When CuPt-ordered Ga2PAs (No. 160) is calculated with AM05, the volume per atom is 21.8 Å³/atom.
We ran LDA on Zr3Hg (No. 223) and found that its electronic DOS in a window of about ±0.2 eV centered on the Fermi energy is 0.678 states/eV per atom.
We ran PBE on Zr4AlSiC2 (Pm) (at 20 GPa) and found that its volume per atom is 14.7 Å³/atom.
We ran PBEsol on NaY2CuS4 (Cmcm) (remark: doubtful) and found that its static dielectric constant ε0 is 20.0.
We ran PET-OMat-S (machine-learned potential) on L12 TaIr3 (No. 221) and found that its volume per atom is 15.1 Å³/atom. Experimentally, it has a volume of 14.67 Å³/atom (diffraction).
We ran LDA on ZrTe2 (No. 164) (+0.75% biaxial strain parallel to (0001)) and found that its volume per atom is 28.0 Å³/atom.
When Be2ZnF6 (No. 21) (+1.6% biaxial strain parallel to (001)) is calculated with PBEsol, the volume per atom is 15.2 Å³/atom.
We ran PBE on ZrTi2VSi4 (No. 25) (pressurized to 8 GPa) and found that its volume per atom is 14.6 Å³/atom.
When Ge2ZrTiO6 (I4mm) is calculated with PBEsol, the conduction-band effective mass is 0.43 mₑ.
We ran PET-OMat-S (machine-learned potential) on Pt2Ge (No. 194) and found that its volume per atom is 16.0 Å³/atom.
We ran PET-OMat-S (machine-learned potential) on δ-MoN (P63mc) (+1% uniaxial strain along [0001]) and found that its volume per atom is 10.1 Å³/atom. When unstrained MoN (P63mc) is measured, the volume is 10.01 Å³/atom (diffraction).
We ran PBE on Co4GeP (No. 187) and found that its lattice parameter a is 3.902 Å, its unit-cell parameter c is 4.992 Å, its density is 8.562 g/cm^3 and its average nearest-neighbor distance ⟨dNN⟩ is 2.316 Å.